Computed values

Task: estimate the PBE result for Tb3Fe2Si7 [Cmmm].
Answer: length of lattice vector a 4.028 Å, lattice parameter b 24.55 Å and length of lattice vector c 4.099 Å

Task: estimate the AM05 result for zinc silicon nitride (ZnSiN2) [P3m1].
Answer: CBM effective mass 0.23 m0

Q: What does HSE06 give for Sr3AsBi [Pm-3m]?
A: The calculated minimum direct energy gap is 0.192 eV.

Q: What does PBE+D3(BJ) give for TaWMo2S8 [Pmm2] (+3.6% uniaxial strain along [100])?
A: The length of lattice vector a is 3.306 Å, the lattice parameter b is 11.93 Å, the length of lattice vector c is 5.484 Å, the crystallographic density D_x is 6.244 g/cm^3, the mean nearest-neighbor separation is 2.407 Å and the smallest first-neighbour distance of sulfur is 2.397 Å.

As measured, AlN (F-43m) has a smallest direct gap of 5.93 eV (film, spectroscopic ellipsometry).
Q: What does PBE give for B1 aluminium nitride?
A: The calculated minimum direct energy gap is 5.311 eV.

Q: What does PBE+D3(BJ) give for WNbS3Se [Cm]?
A: The average DOS within approximately ±0.4 eV of the Fermi level is 0.427 states/eV per atom.

Task: estimate the PET-OMat-S (machine-learned potential) result for FePtNi6 [P4/mmm].
Answer: lowest zone-center optical phonon frequency (negative if imaginary) 115.8 1/cm

Task: estimate the HSE06 result for HfZrS4 [P-3m1].
Answer: calculated bandgap 1.7 eV

Q: What does r2SCAN give for YSc2N3 [Cmcm]?
A: The formation energy is -2.1 eV atom⁻¹.

Task: estimate the PBE+rVV10L result for cobalt digermanide (CoGe2) [Cmce] (+1% strain applied along the [010] axis).
Answer: average DOS within approximately ±0.4 eV of the Fermi level 0.414 states/eV per atom

Q: What does PBE give for a two-dimensional (2D) nanosheet of ScTeCl (uniaxially strained in-plane by +2.4%, normal to a shortest lattice vector)?
A: The EA is 4.8 eV.

Q: What does PET-OMat-S (machine-learned potential) give for LaCeH6 [R-3m]?
A: The average volume per atom is 11 Å3/atom.

Q: What does HSE06@PBE give for tetragonal barium dioxide [I4/mmm] (under uniaxial strain of +3% in the [110] direction, other dimensions fixed)?
A: The calculated minimum direct energy gap is 3.834 eV.

Q: What does r2SCAN give for Ta2Si3C3Sn2 [R3m] (remark: doubtful: it includes the strain energy of another functional's geometry)?
A: The formation energy is 0.5 eV atom⁻¹.

Task: estimate the PBEsol result for Sc2InGaO6 [P-3m1].
Answer: bulk modulus B_0 168 GPa

Q: What does PBEsol give for TiMoN2 [P-3m1] (lattice parameters set to ZrMoN2 values) (remark: doubtful)?
A: The average DOS within approximately ±0.2 eV of the Fermi level is 0.310 states/eV per atom.

Q: What does PET-OMat-S (machine-learned potential) give for W3NbGeSi7 [Cm]?
A: The formation energy is -0.3 eV atom⁻¹.

Task: estimate the PBE result for Pt2PdNiSi4 [Pm] (-1% strain applied along the [001] axis).
Answer: average volume per atom 14 Å3/atom

Q: What does LDA give for IrCo2 [P-3m1] (remark: not the ground state)?
A: The lowest zone-center optical phonon frequency (negative if imaginary) is 111.1 1/cm.

Q: What does PBEsol give for CsRbAgInBr6 [F-43m]?
A: The average volume per atom is 32 Å3/atom.

Experiment gives unstrained GaN (hexagonal, P63mc) a hole mass of 0.6 m_e (298 K).
Q: What does LDA give for zinc-blende gallium mononitride [F-43m] (under biaxial strain of +3% in the (110) plane, other dimensions fixed)?
A: The m_h* (harmonic average over directions) is 0.309 m0, the strain energy is 29.80 meV/atom and the mean in-plane stress (negative in compression) is 13.51 GPa.

In experiments on MgH2 (tetragonal, P42/mnm), the density is 1.45 g/cm³ (298 K).
Task: estimate the r2SCAN result for cotunnite-type magnesium dihydride.
Answer: crystallographic density D_x 1.804 g/cm^3, mean nearest-neighbor separation 1.978 Å, length of lattice vector a 5.224 Å, lattice parameter b 3.108 Å, length of lattice vector c 5.968 Å and closest interatomic contact involving magnesium 1.968 Å

Q: What does r2SCAN give for Li4NbAu3O8 [C2/m]?
A: The calculated bandgap is 0.0 eV.

Q: What does r²SCAN+D3(BJ) give for WMoSe2Te2 [P-6m2]?
A: The calculated minimum direct energy gap is 0.387 eV.